According to r2SCAN, the (001) surface of Pd3Ag2S (P4132) (5.4 Å film) has a density of states within about 0.2 eV of the Fermi energy of 0.473 states/eV per atom.

At the r2SCAN level, the (100) YTi2Al4 surface (I4/mmm) (10.3 Å thick) shows a density of states within about 0.2 eV of the Fermi energy of 0.989 states/eV per atom.

At the r²SCAN+SOC level, the (10-10) MgLaCu2 surface (P63/mmc) (7.9 Å thick) (remark: doubtful) shows a density of states within about 0.2 eV of the Fermi energy of 0.704 states/eV per atom.

According to N12, the (11-20) zeta-V4C3 surface (5.8 Å thick) has a density of states within about 0.2 eV of the Fermi energy of 0.777 states/eV per atom.

At the r2SCAN level, the (11-20) surface of Pt3Ni4 (R3m) (4.0 Å film) shows a density of states within about 0.2 eV of the Fermi energy of 0.782 states/eV per atom, a DOS spin polarization near EF of -58.39 % and a largest atomic spin magnetic moment of 1.218 μ_B.

At the HSE06 level, a (100)-oriented slab of NbMo2Al8 (thickness t ≈ 14 Å (ordered-cell indices)) shows a density of states within about 0.2 eV of the Fermi energy of 0.213 states/eV per atom.

According to PBEsol, the (0001) Co surface (P6/mmm) (10.4 Å thick) has a density of states within about 0.2 eV of the Fermi energy of 0.857 states/eV per atom, a DOS spin polarization near EF of -59.51 % and a largest atomic spin magnetic moment of 1.997 μ_B.

According to HSE06, a (10-10) film of Ca3PtAl3Sn2 (about 12 Å thick (on the ordered crystal's own axes), with Li for the outermost Ca) has a density of states within about 0.2 eV of the Fermi energy of 0.374 states/eV per atom.

According to HSE06, the (11-20) Ni7Cu2 surface (P-31m) (6.4 Å thick) (remark: doubtful: the cells may be in different spin or electronic states, so their differences needn't come from the stated change) has a density of states within about 0.2 eV of the Fermi energy of 0.252 states/eV per atom, a DOS spin polarization near EF of -22.56 % and a largest atomic spin magnetic moment of 0.985 μ_B.

According to HSE06, UAs2 (P4/nmm) has a density of states within about 0.2 eV of the Fermi energy of 0.311 states/eV per atom, a DOS spin polarization near EF of 29.18 % and a largest atomic spin magnetic moment of 1.839 μ_B. Experiment gives UAs2 (P4/nmm) an ordered moment of 1.61 μB (for U, give or take 0.11, by neutron diffraction).

According to HSEsol+SOC, Ca2Ag (I4/mcm) has a density of states within about 0.2 eV of the Fermi energy of 0.611 states/eV per atom.

According to r²SCAN+rVV10, the (110) Sr8Ca surface (I4/mmm) (17.6 Å thick) has a density of states within about 0.2 eV of the Fermi energy of 1.244 states/eV per atom.

According to r2SCAN, the (0001) Mn surface (P63/mmc) (4.0 Å thick) has a density of states within about 0.2 eV of the Fermi energy of 1.190 states/eV per atom.

According to HISS, the (11-20) Ta2Nb2CN surface (P3m1) (7.8 Å thick) has a density of states within about 0.2 eV of the Fermi energy of 0.437 states/eV per atom.

According to PBEsol, the (110) ordered CoGa0.8Al0.2 surface (P4/mmm) (6.0 Å thick) has a density of states within about 0.2 eV of the Fermi energy of 0.965 states/eV per atom.

At the HSE06 level, the (010) Y2CuTe surface (Cmcm) (11.2 Å thick) shows a density of states within about 0.2 eV of the Fermi energy of 0.459 states/eV per atom.